Computed values

At the DFT (PBE) level, Ruddlesden-Popper Sr$_2$SnO$_4$ (space group I4/mmm) shows a theoretical minimum vertical band gap of 3.250 eV. Experiment gives Sr2SnO4 (Cmce) an optical gap of 4.6 eV (roughly, at an unstated temperature, by optical absorption). According to HSE06 hybrid DFT, BaGeF$_6$ (space group R-3m) (+1.6% biaxial strain in the (0001) plane) has a theoretical minimum vertical band gap of 7.895 eV. According to DFT-LDA, Al$_3$GaSe$_6$ (space group R3) has a theoretical minimum vertical band gap of 0.847 eV. At the TASK level, RbLiTa2O6 (space group Fm-3m) (at 10 GPa) shows a theoretical minimum vertical band gap of 3.327 eV. At the PBE0@PBE level, alarsite (AlAsO$_4$) (+4.5% biaxial strain in the (0001) plane, other dimensions held) shows a theoretical minimum vertical band gap of 6.695 eV. At the PBE0 level, BaSnHf$_2$O$_6$ (space group P4/mmm) shows a theoretical minimum vertical band gap of 4.964 eV. At the DFT (PBEsol) level, NaLaGe$_2$O$_6$ (space group I-42m) shows a theoretical minimum vertical band gap of 1.390 eV. At the revPBE level, cubic SrF2 (space group Fm-3m) shows a theoretical minimum vertical band gap of 6.948 eV. According to HSE06@PBE, LaLuTa2O8 (space group P2) has a theoretical minimum vertical band gap of 6.111 eV. According to PBE+D3(BJ), rock-salt BaTe (space group Fm-3m) (-1.5% uniaxial strain along [111]) has a theoretical minimum vertical band gap of 1.852 eV. According to r2SCAN meta-GGA, hexagonal WO$_3$ (space group P6/mmm) (at 5 GPa) has a theoretical minimum vertical band gap of 1.822 eV. Measurements on WO3 (P21/c) at ambient pressure find a smallest direct gap of 3.5 eV (direct optical gap, photoelectrochemical). At the HSE06@PBE level, CdZnSnGeO$_6$ (space group R3) (+3.6% shear strain between [0001] and [1-100]) shows a theoretical minimum vertical band gap of 3.332 eV.